Computed values

## Sc2O (space group P-3m1)
HSE06 hybrid DFT results
E_f: -1.99 eV atom⁻¹

## CaPbTi2O6 (space group Pmm2)
HSE06 hybrid DFT results
E_f: -2.86 eV atom⁻¹

## Hf4RhGa (space group P4/mmm)
r2SCAN meta-GGA results
E_f: -0.51 eV atom⁻¹

## LiBO2 (space group I-42d)
DFT (PBEsol) results
E_f: -2.47 eV atom⁻¹
observed: LiBO2 (P21/c): formation enthalpy = -243.4 kcal/mol (298 K, solution calorimetry)

## HgZn2SSe2 (space group P3m1)
DFT (PBEsol) results
E_f: -0.52 eV atom⁻¹

## TiPtCu2 (space group P4/mmm)
LAK results
E_f: -0.32 eV atom⁻¹

## Zn2SiO4 (space group I-42d)
DFT (PBEsol) results
E_f: -2.07 eV atom⁻¹
observed: Zn2SiO4 (R-3): formation enthalpy = -1643 kJ/mol, or -2.433 eV/atom (298 K, Kubaschewski's thermochemical tables)

## ZrNb2N3 (space group R32)
SCAN+rVV10 results
remark: doubtful: it includes the strain energy of another functional's geometry
E_f: -1.58 eV atom⁻¹

## ordered RuOI0.5Br1.5 (space group P1)
HSE06 hybrid DFT results
remark: doubtful: it includes the strain energy of another functional's geometry
E_f: -0.57 eV atom⁻¹

## NbSi4C5 (space group I-4)
r2SCAN meta-GGA results
E_f: -0.07 eV atom⁻¹

## Y2CN2O2 (space group P6_3/mmc)
r2SCAN meta-GGA results
E_f: -2.47 eV atom⁻¹

## Ag2CdGeSeTe3 (space group Cm)
AM05 results
remark: doubtful: it includes the strain energy of another functional's geometry
E_f: -0.16 eV atom⁻¹